DFT results

compound, symmetry, case, method, remark, result, experimental value
γ-GaSe, R3m, -, HSE06+D3, -, atomic volume 25 Å3/atom, GaSe (P63/mmc): volume 24.24 Å³/atom (diffraction)
ScZrCoZn, #99, +1.5% shear strain between [001] and [100], WC, -, "near-Fermi-level density of states (DOS, window half-width ≈ 0.2 eV) 0.776 states/eV per atom; average v_F 2.591 10⁵ m/s; spin polarization near the Fermi level 0.70 %; maximum site-projected spin moment 0.815 μB", -
VMoN, #129, -, PBEsol, -, "phonon contribution to the basal-plane electrical resistivity at room temperature 57.85 μΩ·cm; ρ_c (phonon-limited, 300 K) 78.70 μΩ·cm; electron-phonon coupling constant λ 0.850; electron mean free path at room temperature 2.115 nm", -
SnSiAs2, #122, -, HSE06, -, atomic volume 24 Å3/atom, -
VAg4, #12, -, r²SCAN, -, atomic volume 17 Å3/atom, -
CdZn2S2Te, #156, -, Stillinger-Weber (force field), without LO-TO splitting, top zone-centre optical mode 425 cm-1, -
CaLiSn, I4/mmm, on the lattice of CaLiBi, WC, -, softest optical mode frequency at q = 0 (negative if unstable) 56.80 cm-1, -
V2PdCu, #123, -, vdW-DF-cx, doubtful: it includes the strain energy of another functional's geometry, formation energy from the elements 0.0 eV atom⁻¹, -
LaCu, #166, -, SevenNet-l3i5 (machine-learned potential), -, formation energy from the elements -0.2 eV atom⁻¹, -
L12 NbCo3, #221, -, r2SCAN+SOC, -, "near-Fermi-level density of states (DOS, window half-width ≈ 0.2 eV) 0.757 states/eV per atom", -
CaCoCu2, #160, -, r²SCAN, -, magnetization M 0.4 μB per atom, -
Ti4ZnPd, #65, -, PBEsol, -, softest optical mode frequency at q = 0 (negative if unstable) 72.52 cm-1, -
LiSc2TaO6, #146, "+2.25% biaxial strain in the (0001) plane, other dimensions held", DD-RSH-CAM+SOC, -, theoretical smallest direct gap 7.460 eV, -
BeSiBi2, #122, -, PET-OMAD-S (machine-learned potential), -, G_VRH 28.26 GPa; Young's modulus (Voigt–Reuss–Hill average) 71.72 GPa; elastic stiffness coefficient c11 75.57 GPa; elastic stiffness coefficient c12 38.42 GPa; elastic stiffness coefficient c13 39.30 GPa; elastic stiffness coefficient c33 80.71 GPa, -
TlHHfF6, P1, -, PBEsol, -, c-axis lattice parameter 6.281 angstrom; volumetric mass density 5.048 g/cc; mean distance to the closest neighbouring atom 1.756 angstrom, -
Zr3Se4Te2, P-3m1, -, optB88-vdW, -, atomic volume 28 Å3/atom, -